Simulation summary

formula  space group  case  functional  remark  computed Eg [eV]  expt.
MoSSe  -  free-standing 2D crystal, keeping the GeSSe lattice  hybrid DFT (HSE06)  -  0.0  -
potassium nitrate phase IV  Pnma, orthorhombic  +1% equibiaxial strain in (001)  HSE06@PBE  -  5.0  -
TiNbCrN3  Imm2, orthorhombic  -  DFT (PBE)  -  0.0  -
BST50  P4/mmm, tetragonal  -  hybrid DFT (HSE06)  -  3.1  Ba0.5Sr0.5TiO3 (alloy, Pm-3m): optical gap 3.05 eV (film, spin-coated at 5500 rpm on Si(100), annealed 850 C, reflectance Tauc plot)
AuCrTe2  P-3m1  +2% biaxial strain in the (11-20) plane  DFT (PBE)  -  0.0  -
YSc2AlN4  I4/mmm, tetragonal  -  hybrid DFT (HSE06)  -  1.4  -
Ba3Al2Pb2  Immm  -  DFT (r2SCAN)  -  0.0  -
Ga2TeSe  P-6m2, hexagonal  ordered P-6m2 structure with 30% unlike-atom pairs  DFT-LDA  doubtful: the gap is so narrow that the bands may be crossed or inverted  0.0  GaTe0.5Se0.5 (alloy, monoclinic, C2/m): band gap 1.8 eV (nanostructure, photoluminescence)
In3GaAl2N6  P3m1  +1% biaxial strain in the (10-10) plane  optB88-vdW  -  0.2  -
Sn3GeO8  Pmmm, orthorhombic  -  HSE06@PBE  -  2.5  -
GaAlO3  R3  +2% biaxial strain in the (0001) plane  HSE06@PBE  -  5.2  GaAlO3 (alloy, R-3c): band gap 6.45 eV (film, XPS energy-loss onset)
β-indium monoselenide  -  -  HSE06@PBE  -  1.0  band gap 1.34 eV (as the energy of the lowest free exciton, at 17 K, by optical absorption, on a single crystal)
InTe  -  sheet, on the lattice of InSe  DFT (PBE)  -  1.6  -
MgCd2ZnS4  P3m1, trigonal  -  HSE06@PBE  -  2.6  -
Sc2CaHfO6  R3, rhombohedral  -  hybrid DFT (HSE06)  -  6.3  -
InScAl2N4  P-42m, tetragonal  keeping the InGaAl2N4 lattice  DFT (PBEsol)  -  2.5  -
InGa4ScN6  Cm, monoclinic  -  DFT-LDA  -  1.7  -
sodium tungstate  Fd-3m, cubic  +2.4% equibiaxial strain in (001)  DFT (r2SCAN)  -  5.4  -
Cu4OS  P-43m  +1% uniaxial strain along [111]  GW (G0W0@LDA)  -  1.7  -
rubidium hexafluoroantimonate  R-3, rhombohedral  keeping the RbAsF6 lattice  HSE06@PBE  -  7.8  -
MgZnO2  P3m1, trigonal  +0.8% equibiaxial strain in (0001)  HSE06@PBE  -  3.3  Mg0.5Zn0.5O (alloy): band gap 4.5 eV (film)
Al8AsP3Sb4  R3m, rhombohedral  +1% uniaxial deformation along [11-20]  GLLB-SC  -  1.1  -
B2 ZrRu  Pm-3m, cubic  -  LDA (VWN)  -  0.0  -
SnSi7C8  P3m1, trigonal  uniaxial [11-20] strain of +3%, laterally clamped  HSE06@PBE  -  1.3  -